| Crystal | Space group | System | Functional | Result | lab value |
|---|---|---|---|---|---|
| Al2As2InN | I-4m2 | (001)-plane biaxial strain: +2% | DFT-LDA | energy relative to the unstrained structure 6.131 meV/atom; average in-plane stress (tensile positive) 2.688 GPa | - |
| ordered Sc0.5Al0.5N | P3m1 | (0001)-plane biaxial strain: -1.2% | DFT (PBEsol) | unit-cell edge length a 3.287 Å; c 5.203 Å; density 3.409 g cm⁻³; avg. NN distance r_NN 1.935 Å; minimum distance from Al to its nearest neighbors 1.882 Å; longest Al–X distance (X = first-shell neighbor) 1.965 Å | - |
| CsCl-type ruthenium aluminide | - | - | DFT (PBEsol) | electron-phonon resistivity at 300 K 6.7 micro-ohm cm | resistivity = 14.3 μΩ cm (polycrystal, 300 K, van der Pauw) |
| ScYGaN3 | P3m1 | - | PET-MAD-S 1.6 (machine-learned potential) | formation enthalpy -1.40 eV/atom | - |